{"formula": "tin molybdenum oxide (Sn2Mo3O8)", "sg": "P3m1", "xc": "r²SCAN+rVV10", "shear modulus [GPa]": 25, "Young's modulus [GPa]": 65}
{"formula": "MoBO3", "sg": "R-3c", "xc": "r²SCAN+U", "largest atomic moment [μB]": 1.83, "magnetisation [T]": 0.00, "lead of parallel spins over the best other order [meV per magnetic atom]": -9}
{"formula": "PbB2O4", "sg": "Pbcn", "xc": "r2SCAN meta-GGA", "formation energy [eV per atom]": -2.2, "experimental value": "PbB2O4 (phase not stated): formation enthalpy = -372 kcal/mol (298 K)"}
{"formula": "cesium gold oxide (Cs5Au3O2)", "sg": "Pbam", "xc": "r²SCAN+rVV10", "calculated band gap [eV]": 1.0}
{"formula": "Mg2AlSi2N5", "sg": "Cm", "case": "no spin", "xc": "r2SCAN meta-GGA", "formation energy [eV per atom]": -1.4}
{"formula": "Sc2ON", "sg": "I41/amd", "xc": "r2SCAN meta-GGA", "shear modulus [GPa]": 149, "Young's modulus [GPa]": 359}
{"formula": "S8O", "sg": "Cmc21", "xc": "r²SCAN+D4", "formation energy [eV per atom]": -0.1}
{"formula": "LaOF", "sg": "Pnma", "xc": "r2SCAN meta-GGA", "volume [Å³ per atom]": 15, "experimental value": "LaOF (R-3m): volume = 15.96 Å³/atom (diffraction)"}
{"formula": "LiBa2OsO6", "sg": "Fm-3m", "xc": "DFT (PBE)", "largest atomic moment [μB]": 0.22, "magnetisation [T]": 0.00, "size of the spin polarisation at Fermi level [%]": 0.0, "lead of parallel spins over the best other order [meV per magnetic atom]": -2.2}
{"formula": "yttrium manganese hydride (Y2MnH6)", "sg": "Fm-3m", "xc": "r2SCAN meta-GGA", "largest atomic moment [μB]": 0.38, "magnetisation [T]": 0.09, "size of the spin polarisation at Fermi level [%]": 54, "lead of parallel spins over the best other order [meV per magnetic atom]": 37}
{"formula": "Mg6O6S", "sg": "P2", "xc": "r²SCAN+rVV10", "shear modulus [GPa]": 54.3, "Young's modulus [GPa]": 135}
{"formula": "FeInGe2O7", "sg": "C2", "xc": "r²SCAN+U", "volume [Å³ per atom]": 12}
{"formula": "LaCO", "sg": "C2/m", "xc": "r2SCAN meta-GGA", "density [g/cm³]": 5.34, "energy above competing phases [meV/atom]": 34, "cohesive energy [eV/atom]": 6.92}
{"formula": "LiSbO3", "sg": "Pnna", "xc": "HSE06 hybrid DFT", "calculated least direct gap [eV]": 4.28}
{"formula": "Rh-Ir-Pt compound RhIrPt", "sg": "I4mm", "xc": "r2SCAN meta-GGA", "net magnetic moment [μB per atom]": 0.2}
{"formula": "LiFe2F6", "sg": "P321", "xc": "HSE06 hybrid DFT", "calculated band gap [eV]": 1.7}
{"formula": "La-Rh-Zn compound LaRhZn2", "sg": "Pnma", "case": "non-spin-polarized", "xc": "r2SCAN meta-GGA", "formation energy [eV per atom]": -0.6}
{"formula": "Ba2InO3I", "sg": "P4/nmm", "xc": "HSE06 hybrid DFT", "calculated band gap [eV]": 3.0}
{"formula": "BaAtI", "sg": "P4/nmm", "xc": "r²SCAN+rVV10", "volume [Å³ per atom]": 45}
{"formula": "Li3La3P4", "sg": "R-3m", "xc": "HSE06 hybrid DFT", "calculated least direct gap [eV]": 0.82}
{"formula": "KCrF3", "sg": "I4/mcm", "xc": "r²SCAN+U", "density [g/cm³]": 3.35, "energy above competing phases [meV/atom]": 36}
{"formula": "potassium cobalt oxide (KCo4O8)", "sg": "R3m", "case": "double counting: fixed, kelvin: 600", "xc": "PBEsol+DMFT at 600 K with a fixed double counting", "magnetic ions' share of the states at the poorer edge of the gap by DMFT, taken as 0 if there is no gap or a wide band sets it [%]": 0.0}
{"formula": "barium rhodium fluoride (BaRhF6)", "sg": "R-3m", "xc": "r2SCAN meta-GGA", "largest atomic moment [μB]": 0.58, "magnetisation [T]": 0.10}
{"formula": "Ni2In-type Rb2S", "sg": "P63/mmc", "xc": "r²SCAN+rVV10", "formation energy [eV per atom]": -1.2, "experimental value": "Rb2S (Fm-3m): formation enthalpy = -361 kJ/mol (298 K)"}
{"formula": "potassium calcium beryllium fluoride (K2CaBeF6)", "sg": "Fm-3m", "xc": "r²SCAN0", "volume [Å³ per atom]": 13}
{"formula": "Co3Al", "sg": "Pm-3m", "xc": "r2SCAN meta-GGA", "shear modulus [GPa]": 54, "Young's modulus [GPa]": 144}
{"formula": "alpha-Al2O3", "xc": "AFQMC on the volume (against r²SCAN)", "correction by AFQMC to the volume [%]": 0.9}
{"formula": "LaCuSnS3", "sg": "Cmcm", "xc": "DFT (PBEsol)", "volume [Å³ per atom]": 21}
{"formula": "Li-Sr-Ga compound Li8Sr2Ga9", "sg": "R3m", "xc": "r2SCAN meta-GGA", "volume [Å³ per atom]": 18}
{"formula": "Ba2Mn4As2Se3", "sg": "I-4m2", "xc": "r²SCAN+rVV10", "net magnetic moment [μB per atom]": 0.0}
{"formula": "TlAcTe2", "sg": "R-3m", "xc": "HSEsol", "calculated band gap [eV]": 1.6}
{"formula": "lanthanum iron oxide (La3FeO5)", "sg": "Pm", "xc": "r²SCAN+U", "largest atomic moment [μB]": 2.70, "magnetisation [T]": 0.00, "lead of parallel spins over the best other order [meV per magnetic atom]": -12}